Calculated properties

RbZn4As3 (P4/mmm), neutral As on the Zn site, 32 atoms/cell; r²SCAN; mean outward shift of the defect site's first shell of neighbours: 0.064 Å; largest shift of a host atom: 0.193 Å
(010) ordered In0.25Ga0.25Al0.5P surface (Cm), thickness t = 5.9 Å; HSE06@PBE; electron affinity: 4.76 eV
1T-HfS2 (P-3m1), neutral H at an interstitial site, biaxially strained by +3% in the (0001) plane, cell of 27 atoms; mBJ (remark: doubtful); net spin moment of the cell: 1 μB
CdZnSe2 (R3m), (11-20) surface, 8.3 Å film; r²SCAN; surface energy: 0.34 J/m2
(11-20) BaSrZnAs2 surface (P3m1), thickness t = 4.4 Å; PET-OMat-S (machine-learned potential); surface energy: 0.48 J/m2
Bi3InS3Se3 (Cm); DFT-LDA; calculated widest gap near the Fermi level: 0.330 eV; calculated gap between filled and empty levels: 0.330 eV
Ge4SnSiN8 (R3m); r²SCAN; electron effective mass: 0.25 m_e
cubic diamond (C), (110) slab, 11.4-Å-thick slab passivated with hydrogen; SCC-DFTB+LJ (tight binding); calculated band gap: 7.16 eV [experiment: C (diamond, Fd-3m): band gap = 5.47 eV (undoped)]
SnPt3S2Se6 (P3m1), neutral Se vacancy (site 5 of 6), 36-atom cell; optB88-vdW; density of states within about 0.4 eV of the Fermi level: 0.203 states/eV per atom
(10-11) As3P surface (R-3m), thickness t = 5.4 Å; GGA-PBEsol; ionization potential: 4.04 eV
ordered Bi2S0.5Se0.5Te2 (C2/m), 2D sheet, 1L; PBE+D3(BJ); ionization potential: 5.39 eV
Bi3SbTe6 (Cm), 2D sheet, 1L; HSE; electron affinity: 4.18 eV
CsGaS2-mC16; GGA-PBE; volume: 33.1 Å³/atom [experiment: volume = 30.83 Å³/atom (diffraction)]
(100) Co3Ag surface (I4/mmm), thickness t = 7.4 Å; PW91; magnetic moment: 1.33 μB/atom
wurtzite AlAs (P63mc), (11-20) surface, 4.0 Å film; GGA-PBE (remark: doubtful: it includes the strain energy of another functional's geometry); surface energy: 0.55 J/m2
δ′-Ti2N; DFT-LDA; density of states within about 0.4 eV of the Fermi level: 0.495 states/eV per atom